DD-RSH-CAM predicts that orthorhombic InS (Pnnm) (+3% strain along the [100] axis, no transverse cell relaxation) has a theoretical band gap of 2.74 eV. Experiment gives unstrained InS (Pnnm) a band gap of 1.9 eV (single crystal, 300 K, optical measurements).